rhombohedral AgBiP2Se6 (#148) / HSEsol / computed E_g 2.10 eV [expt.: band gap 1.4 eV (powder, 295 K, diffuse reflectance)]